Q: What does GGA-PBEsol give for Fe7Al2 (P-3m1) (+2.4% biaxial strain in the (0001) plane)?
A: The net magnetic moment μ is 1.64 μB per atom.

Task: estimate the MS2 result for MnFe2Si (Fm-3m) (+1.2% shear strain between [110] and [001]).
Answer: net magnetic moment μ 0.75 μB per atom
As measured, unstrained MnFe2Si (Fm-3m) has a saturation moment per atom of 0.4625 μB (2 K, spontaneous magnetization).

Task: estimate the GGA-PBEsol result for monoclinic Li4IrO4 (C2/m) (remark: not the ground state).
Answer: net magnetic moment μ 0.33 μB per atom

Task: estimate the HSE result for trigonal BaCo2O6 (P-31m).
Answer: net magnetic moment μ 0.44 μB per atom